With DFT-PBEsol, we obtain for Ta2TiVSe8 (C2/m) a volume of 20.6 Å^3/atom.
With DFT-PBE, we obtain for Ca2AgZn(0 1 0) surface (Amm2) (4.0 Å film) an electron work function of 1.88 eV.
Calculations on HfNb2CN2(10-10) surface (P-3m1) (10.9 Å film) with vdW-DF-C09 yield a mean density of states in a window of roughly ±0.2 eV centred on EF of 0.358 states/eV per atom.
With PBE+D3, we obtain for a chlorine dopant on a selenium site (site 3 of 4) in ordered In0.25Ga0.75Se (P3m1) (1 in 16) (remark: doubtful) a total magnetization of the cell of 0.000 μB and a maximum spin magnetic moment on a single atom of 0.000 μB.
With MACE-MPA-0 (machine-learned potential), we obtain for W2MoGeSi5 (Cm) (remark: without LO-TO splitting) a top zone-centre optical mode of 387 1/cm.
With DFT-PBEsol, we obtain for ordered YSc1.5Ga0.5N3 (P3m1) an a-axis lattice constant of 3.245 Å and a unit-cell parameter c of 15.66 Å.
With DFT (LDA), we obtain for the neutral oxygen vacancy (3-fold site) in InCu7O4 (C2/m) (24-atom cell, from the pure elements) (remark: doubtful: it includes the strain energy of another functional's geometry) an energy of formation of 3.15 eV.
With DFT-PBE, we obtain for tetragonal HfO2 a calculated maximum bandgap in the neighbourhood of the Fermi energy of 4.683 eV and a calculated occupied-unoccupied gap of 4.683 eV. As measured, HfO2 (phase not stated) has a band gap of 6.0 eV.
Calculations on ordered NbAs0.5P0.5 (Imm2) with DFT-PBE (remark: doubtful) yield a mean density of states in a window of roughly ±0.2 eV centred on EF of 0.172 states/eV per atom and a Fermi velocity averaged over the Fermi surface of 3.123 10⁵ m/s.
With MACE-MPA-0 (machine-learned potential), we obtain for RuSe2 (Pnnm) a formation energy per atom of -0.40 eV per atom. In experiments on RuSe2 (Pa-3), the formation enthalpy is -160 kJ/mol (at 298 K, from decomposition pressures).
With DFT-r2SCAN, we obtain for TaRu3(1 1 1) surface (Pm-3m) (8.9 Å film) a surface energy σ of 2.46 J/m².
Calculations on perovskite KZnF3 with DFT-r2SCAN yield an a-axis lattice constant of 4.046 Å. Measurements on it find a = 4.06 Å (E2_1 (perovskite type)).
With SevenNet-0 (machine-learned potential), we obtain for a tantalum dopant on a zirconium site (next to 3 C and 3 N) in Zr3CN2 (P-3m1) (1 in 12) a substitution energy of 0.86 eV.
Calculations on the (10-10) surface of NiCu2Al3 (P-3m1) (14.3 Å film) with optB86b-vdW (remark: doubtful: it includes the strain energy of another functional's geometry) yield a surface energy σ of 1.53 J/m².
Calculations on TiTaGeSi3(1 0 0) surface (C2) (8.5 Å film) with DFT-PBE yield a mean density of states in a window of roughly ±0.2 eV centred on EF of 0.533 states/eV per atom.
With DFT-PBEsol, we obtain for TaC (F-43m) a volume of 13.8 Å^3/atom. When TaC (Fm-3m) is measured, the volume is 11.04 Å³/atom (diffraction).
With DFT-r2SCAN, we obtain for Nb4C2PS (P-6m2) (remark: doubtful: it includes the strain energy of another functional's geometry) a formation energy per atom of -0.95 eV per atom.
Calculations on NbW(0 0 1) surface (P21/m) (21.2 Å film) with DFT-PBE yield an electron work function of 3.70 eV.
Calculations on tetragonal SrTiO3(1 0 0) surface (I4/mcm) (5.5 Å film) with DFT-r2SCAN yield a surface energy σ of 1.07 J/m².
Calculations on gamma-CuCl(1 1 0) surface (5.6 Å film) with DFT-PBEsol yield a calculated lowest direct band-gap energy E_dir of 1.669 eV. Experiment gives bulk CuCl (F-43m) a band gap of 3.3 eV (approximate).
With HSEsol, we obtain for γ-CsPbI3(0 1 0) surface (Pnma) (9.8 Å film) an ionization potential (IP) of 6.41 eV. As measured, CsPbI3 (orthorhombic perovskite, Pnma) has an ionisation energy of 6.25 eV (film, UPS with fitted band onset).
Calculations on Li4ZrPbO6 (C2) with DFT-r2SCAN (remark: doubtful) yield a hole effective mass (harmonic mean over directions) of 3.010 m0.
With DFT-PBE, we obtain for the neutral boron vacancy in LiBO2 (P21/c) (32-atom cell) a total magnetization of the cell of 3 μB and a maximum spin magnetic moment on a single atom of 0.637 μB.
Calculations on ordered In0.6Al0.4P0.2As0.8(11-20) surface (R3m) (6.3 Å film) with SevenNet-0 (machine-learned potential) yield a surface energy σ of 0.45 J/m².